hybrid DFT (HSE06) gives Ra$_{2}$AcBiO$_{6}$ [C2/m] a calculated least direct gap of 3.78 eV.
r2SCAN+rVV10 gives AgPN2 [I-42d] a calculated least direct gap of 3.10 eV.
hybrid DFT (HSE06) gives Na$_{3}$LaBr$_{6}$ [C2] a calculated least direct gap of 5.60 eV.
hybrid DFT (HSE06) gives ilmenite-type CaPbO$_{3}$ [R$\bar{3}$] a calculated least direct gap of 3.06 eV.
DFT (r2SCAN) gives half-Heusler LiMgP [F$\bar{4}$3m] a calculated least direct gap of 3.14 eV.
hybrid DFT (HSE06) gives SrCuCoF$_{7}$ [C2/c] a calculated least direct gap of 3.80 eV and a density of 3.93 g/cm³.
hybrid DFT (HSE06) gives AlSbOF$_{6}$ [C2/m] a calculated least direct gap of 5.12 eV.
hybrid DFT (HSE06) gives AgBiF$_{4}$ [I4$_{1}$/amd] a calculated least direct gap of 4.87 eV.
HSE06+D3 gives Tl$_{2}$Hg$_{3}$Se$_{4}$ [C2/c] a calculated least direct gap of 1.76 eV, a density of 9.23 g/cm³ and an energy above competing phases of -19 meV/atom. When it is measured, the optical gap is 1.57 eV (at an unstated temperature).
r2SCAN+U gives CoF$_{2}$ [P$\bar{3}$m1] a calculated least direct gap of 3.88 eV.
hybrid DFT (HSE06) predicts that RbCrMo$_{2}$O$_{8}$ [P$\bar{3}$] has a calculated least direct gap of 4.39 eV.
hybrid DFT (HSE06) predicts that CaSb$_{2}$Br$_{2}$ [R$\bar{3}$m] has a calculated least direct gap of 2.10 eV.